DFT results

With PET-OMat-S (machine-learned potential), we obtain for MoGa7 [Fm-3m] a Voigt–Reuss–Hill shear modulus of 7.13 GPa, a Hill Young's modulus E_H of 20.83 GPa, a C11 of 120.5 GPa, a C12 of 71.38 GPa, a C44 of 2.03 GPa and a Poisson's ratio from the Hill-averaged bulk and shear moduli of 0.460. With DFT-PBE, we obtain for W2VN3 [C2/m, monoclinic] a density of electronic states g(E) within roughly 0.4 eV on either side of the Fermi level of 0.592 states/eV per atom and a maximum site-projected spin moment of 1.571 μB. Calculations on RbBe2BO3F2 [R32, rhombohedral] (-3.6% biaxial strain in the (0001) plane) with PBE0@PBE yield a computed minimum direct band gap of 8.380 eV. Measurements on unstrained RbBe2BO3F2 (R32) find an optical gap of 8.18 eV (UV absorption edge). Calculations on NiZnGeO4 [Pnma, orthorhombic] with PBE+U yield a volume of 11.3 Å3/atom. Calculations on zinc-blende GaAs [F-43m] (-0.75% biaxial strain in the (110) plane) with PBEsol+D3(BJ) yield a computed minimum direct band gap of 0.672 eV. In experiments on unstrained GaAs (F-43m), the band gap is 1.5 eV (0 K). Calculations on AuCdPb8 [C222, orthorhombic] with r²SCAN+rVV10 yield a volume of 29.1 Å3/atom. Calculations on Ru2Pd5Ge2Si2 [P3m1] with DFT (LDA) (remark: doubtful: it includes the strain energy of another functional's geometry) yield a formation enthalpy of -0.35 eV/atom. With DFT-PBEsol, we obtain for Y3Al5N8 [Cm, monoclinic] a theoretical density of 4.127 g/cm³, a mean nearest-neighbour distance of 1.955 Å, a unit cell dimension a of 21.51 Å, a b of 3.340 Å, a lattice constant c of 5.965 Å and a cell angle beta (conventional cell) of 105.3 °. Calculations on ErYAgCd [F-43m, cubic] with PET-OMat-S (machine-learned potential) yield a formation enthalpy of -0.34 eV/atom. With SCAN, we obtain for anti-NiAs-type NbN a formation enthalpy of -1.34 eV/atom. In the lab, NbN (phase not stated) shows a formation enthalpy of -59 kcal/mol (298 K). Calculations on TaWMo2P4 [Amm2] (+2% biaxial strain in the (001) plane) with DFT (r2SCAN) yield a density of electronic states g(E) within roughly 0.2 eV on either side of the Fermi level of 0.445 states/eV per atom, a strain energy E_s of 16.59 meV per atom and a direction-averaged in-plane stress σ_ip (positive for tension) of 8.852 GPa. With DFT (r2SCAN), we obtain for Ge2Bi2Se2Te3 [Cm] (remark: doubtful: the gap is so narrow that the bands may be inverted) an electron band mass of 0.13 mₑ.